{"formula": "rhombohedral GaAl3O6 (gallium aluminum oxide)", "sg": "R3", "case": "uniaxial [11-20] strain of +1%", "xc": "GGA-PBEsol", "average strain perpendicular to the loading direction [%]": -0.250}
{"formula": "orthorhombic Cs2Pb2Br5I", "sg": "Cmmm", "case": "+1.6% equibiaxial strain in (010)", "xc": "HSE06@PBE", "theoretical band gap [eV]": 2.11}
{"formula": "tetragonal Co3Pd2 intermetallic", "sg": "I4/mmm", "case": "spin polarisation off", "xc": "SCAN", "DOS near EF (about ±0.4 eV) [states/eV per atom]": 2.109}
{"formula": "hexagonal WMoSe4 (tungsten molybdenum selenide)", "sg": "P-6m2", "case": "+4.5% biaxial strain in (0001), no Poisson relaxation", "experiment": "unstrained WMoSe4 (alloy, P63/mmc): smallest direct gap = 1.6 eV (80 K, reflectance)", "xc": "HSE", "theoretical minimum direct band gap [eV]": 1.421}
{"formula": "KBiZrTiO6", "sg": "Cm", "xc": "r²SCAN", "theoretical minimum direct band gap [eV]": 3.443}
{"formula": "GaBSb2", "sg": "R3m", "xc": "vdW-DF-C09", "formation energy per atom [eV atom⁻¹]": 0.29}
{"formula": "orthorhombic KBiSn2O6 (potassium bismuth tin oxide)", "sg": "Amm2", "case": "uniaxial [010] strain of +2%", "xc": "r2SCAN+rVV10", "CBM effective mass [m_e]": 0.32}
{"formula": "Mg2SbBr", "sg": "R-3m", "xc": "PET-OMat-S (machine-learned potential)", "atomic volume [Å3/atom]": 27.1}
{"formula": "In3GaAs4", "sg": "P-43m", "experiment": "In0.75Ga0.25As (alloy, F-43m): band gap = 0.57 eV (12 K, band-to-band photoluminescence peak)", "xc": "HSE", "theoretical band gap [eV]": 0.33}
{"formula": "monoclinic Ga6Se5S", "sg": "Cm", "xc": "PET-OMat-S+D3(BJ) (machine-learned potential)", "atomic volume [Å3/atom]": 24.0}
{"formula": "L10 manganese aluminum", "xc": "LDA", "DOS near EF (about ±0.2 eV) [states/eV per atom]": 0.527, "average Fermi velocity [10⁵ m/s]": 4.843, "spin polarisation near the Fermi level [%]": -40.38, "isotropic shear modulus μ (Hill approximation) [GPa]": 93.80, "Hill-averaged Young's modulus [GPa]": 234.1, "elastic stiffness constant C11 [GPa]": 332.4}
{"formula": "hexagonal titanium disulfide (TiS2)", "sg": "P6_3/mmc", "case": "uniaxial [0001] strain of -1.5%", "experiment": "unstrained TiS2 (C2/m): volume = 39.12 Å³/atom (diffraction)", "xc": "rVV10", "atomic volume [Å3/atom]": 19.4}